Simulation summary

crystal; symmetry; system; functional; remark; result; experimental value
hexagonal NaZnCO3F; No. 187; -; DFT (LDA); -; "lowest optical phonon frequency at Γ (imaginary shown as negative) -315.9 1/cm; mean high-frequency relative permittivity 2.817; direction-averaged n(0) 1.678; Δn (ne − no) -0.190"; -
trirutile CoTa2O6; -; under uniaxial strain of +1.5% in the [100] direction; DFT-PBEsol; -; mean atomic volume 11.3 A^3/atom; unstrained CoTa2O6 (P42/mnm): volume 11.43 Å³/atom (diffraction)
hexagonal AgSn2; No. 191; -; DFT-r2SCAN; -; density of states N(E) averaged over approximately EF ± 0.2 eV 0.362 states/eV per atom; -
NbSeSI2; -; sheet; DFT-PBEsol; -; ionisation energy 5.17 eV; -
alpha-NiS; -; -; DFT (LDA); without LO-TO splitting; highest Γ-point phonon frequency 309 1/cm; NiS (R3m): highest zone-centre phonon 370 cm⁻¹ (Raman)
vacancy-ordered double perovskite Rb2TiCl6; -; -; HSEsol; -; calculated bandgap 3.46 eV; -
monoclinic CoAu2CuSn4; No. 10; under uniaxial strain of -0.75% in the [001] direction; DFT-r2SCAN; -; "lattice parameter along the a axis 5.314 Å; unit-cell parameter b 4.183 Å; unit cell dimension c 7.140 Å; ρ 10.37 g/cm^3; nearest-neighbor distance averaged over all atoms 2.627 Å; d_min(Co–first shell) 2.599 Å"; -
monoclinic Nb3WO8; No. 12; -; DFT-r2SCAN; -; mean atomic volume 11.6 A^3/atom; -
hexagonal Lu3CuS3Te2; No. 189; -; DFT-PBE; -; "stiffness matrix element C11 57.23 GPa; stiffness matrix element C12 45.83 GPa; stiffness matrix element C13 24.04 GPa; stiffness matrix element C33 51.66 GPa; stiffness matrix element C44 -0.49 GPa"; -
WMoO6; P4cc; -1% biaxial strain in the (001) plane; DFT-PBE; doubtful: the result may have an error that comes from the set-up or the analysis; electron effective mass m* 0.25 mₑ; -
rhombohedral Na2MgMn3O8; No. 166; -; DFT-r2SCAN; -; largest atomic spin magnetic moment 2.980 μB; -
cubic CoNiRh4S8; No. 216; -; MACE-MPA-0 (machine-learned potential); -; "Voigt–Reuss–Hill shear modulus 40.54 GPa; Young's modulus (Voigt–Reuss–Hill average) 107.5 GPa; stiffness matrix element C11 161.5 GPa; stiffness matrix element C12 73.47 GPa; stiffness matrix element C44 38.38 GPa"; -